Computed values

Task: estimate the PBEsol0 result for LaScAl<sub>2</sub>O<sub>6</sub> in P2<sub>1</sub>/c.
Answer: calculated E<sub>g</sub>^dir 5.992 eV

Task: estimate the HSE06@PBE result for SiO<sub>2</sub> (silicon(IV) oxide) in I4<sub>1</sub>/amd.
Answer: calculated E<sub>g</sub>^dir 8.566 eV
As measured, SiO2 (P42/mnm) has an optical gap of 8.75 eV (single crystal, 290 K, optical absorption threshold).

Task: estimate the GW (G0W0@PBE) result for WMoSe<sub>2</sub>Te<sub>2</sub> in P3m1 (+4.5% shear strain between [11-20] and [0001]).
Answer: calculated E<sub>g</sub>^dir 1.563 eV

Task: estimate the PBE0@PBE result for MgZnO<sub>2</sub> in Pmc2<sub>1</sub> (+2% uniaxial strain along [100], other dimensions held).
Answer: calculated E<sub>g</sub>^dir 4.500 eV
In experiments on MgZnO2 (alloy, P63mc), the band gap is 4.5 eV (film).

Q: What does HSE06@PBE give for PbSrZrSnO<sub>6</sub> in F-43m?
A: The calculated E<sub>g</sub>^dir is 4.783 eV.

Task: estimate the PBE0 result for 1T-hafnium(IV) sulfide (+3.38% shear strain between [1-100] and [0001]).
Answer: calculated E<sub>g</sub>^dir 3.489 eV

Task: estimate the LDA result for KMgAs in P4/nmm (+1.5% biaxial strain in the (100) plane).
Answer: calculated E<sub>g</sub>^dir 0.804 eV

Task: estimate the HSEsol result for Ge<sub>2</sub>Si in P-3m1.
Answer: calculated E<sub>g</sub>^dir 1.178 eV

Task: estimate the PBE0 result for wurtzite cadmium(II) telluride.
Answer: calculated E<sub>g</sub>^dir 2.153 eV
As measured, CdTe (P63mc) has a band gap of 1.47 eV (film, UV-Vis absorption).

Q: What does r²SCAN give for ZnSnSb<sub>2</sub> (zinc tin antimonide) in I-42d?
A: The calculated E<sub>g</sub>^dir is 0.228 eV.
Experimentally, ZnSnSb2 (I-42d) has a band gap of 0.4 eV (chalcopyrite, 298 K).

Task: estimate the HSE06 result for a freestanding sheet of SnGeSe<sub>2</sub> (+3.2% uniaxial strain in its plane, at right angles to a shortest lattice vector) (remark: doubtful: the k-points may have missed a band edge, or a crossing of bands).
Answer: calculated E<sub>g</sub>^dir 1.568 eV

Task: estimate the GGA-PBE result for YSc3Al2N6 in C2 (+2% biaxial strain in the (001) plane).
Answer: calculated E<sub>g</sub>^dir 1.417 eV